{"formula": "RhNiAs", "sg": "P4/nmm", "xc": "GGA-PBEsol", "a [angstrom]": 3.558, "c-axis lattice parameter [angstrom]": 6.112, "theoretical density [g/cc]": 10.15, "mean nearest-neighbour distance [angstrom]": 2.356, "shortest interatomic contact [angstrom]": 2.353, "experiment": "a = 3.55, c = 6.157 Å (powder X-ray diffraction), density = 10.09 g/cm³ (zaccariniite, Cu2Sb type, synthetic, directly measured)"}
{"formula": "Hf2ZrS6", "sg": "C2/m", "xc": "PBE+D3(BJ)", "a [angstrom]": 13.08, "b-axis length [angstrom]": 3.616, "c-axis lattice parameter [angstrom]": 8.492, "theoretical density [g/cc]": 5.457, "mean nearest-neighbour distance [angstrom]": 2.542, "cell angle beta (conventional cell) [deg]": 103.9}